DFT results

| Crystal | Symmetry | Case | Theory | Remark | Highest zone-center phonon [cm-1] | expt. |
|---|---|---|---|---|---|---|
| ZrTaN2 | #187 | - | SevenNet-0 (machine-learned potential) | without LO-TO splitting | 501 | - |
| PbCdF4 | #166 | - | PBE | without LO-TO splitting | 317 | - |
| Hf2Zr2NbO10 | #166 | - | MACE-MPA-0 (machine-learned potential) | without LO-TO splitting | 605 | - |
| ordered HgS0.75Se0.25 | #156 | - | PBE | without LO-TO splitting | 257 | - |
| KScZr2O6 | P4/mmm | - | PBEsol | without LO-TO splitting | 830 | - |
| AlB3As4 | P-43m | - | r2SCAN | without LO-TO splitting | 642 | - |
| delta-TiN | - | - | LDA | without LO-TO splitting | 552 | - |
| ordered In0.5Ga0.5S0.5Se0.5 | - | 2D slab, in-plane strain: +0.75%, biaxial | PBE | without LO-TO splitting | 297 | - |
| Ge5Si9 | #160 | - | Tersoff (force field) | without LO-TO splitting | 515 | - |
| ordered Si0.5Ge0.5 | #11 | +2.4% equibiaxial strain in (001), other strain components zero | Tersoff (force field) | without LO-TO splitting | 487 | Si0.5Ge0.5 (diamond-type random alloy, Fd-3m): highest zone-centre phonon = 490 cm⁻¹ (film, 300 K, Raman scattering) |
| Mn6GaGe | P4/mmm | - | PET-OMat-S (machine-learned potential) | without LO-TO splitting | 292 | - |
| alpha′-Ag3In | #221 | +1.6% (111) biaxial strain | PET-OMAD-S (machine-learned potential) | without LO-TO splitting | 154 | - |
| 2H-WSe2 | - | pressure: 4 GPa | rev-vdW-DF2 | without LO-TO splitting | 309 | WSe2 (P63/mmc) at ambient pressure: highest zone-centre phonon = 310 cm⁻¹ (resonant Raman scattering) |
| ordered Sc0.25In0.5Ga0.25N | #156 | pressure: 7.5 GPa | PBE | without LO-TO splitting | 686 | - |
| B2 TiRu | - | - | PBEsol | without LO-TO splitting | 231 | - |
| GaPSe4 | I-4 | -3.6% biaxial strain in the (001) plane, other dimensions held | PBE | without LO-TO splitting | 410 | - |
| ordered InSe0.5S0.5 | #187 | - | PET-OMat-S+D3(BJ) (machine-learned potential) | without LO-TO splitting | 271 | - |
| Cd2AsCl | #156 | - | PBE+D3(BJ) | without LO-TO splitting | 209 | - |
| ordered CsSn2Cl2.5Br2.5 | #8 | - | PBE | without LO-TO splitting | 227 | - |
| ordered HgS0.5Se0.5 | #166 | - | MACE-MPA-0 (machine-learned potential) | without LO-TO splitting | 174 | - |
| Cd2HfSnO6 | #146 | - | MACE-MPA-0 (machine-learned potential) | without LO-TO splitting | 638 | - |
| KHF2 | #140 | under uniaxial strain of -0.75% in the [100] direction | LDA | without LO-TO splitting | 1758 | unstrained KHF2 (I4/mcm): highest zone-centre phonon = 1450 cm⁻¹ (infrared absorption between 90 and 293 K) |
| La3Pt3As4 | #220 | - | PET-MAD-S 1.6 (machine-learned potential) | without LO-TO splitting | 170 | - |
| CuPt-ordered Ga0.5Al0.5As | - | under uniaxial strain of -3% in the [0001] direction | PBE | without LO-TO splitting | 364 | - |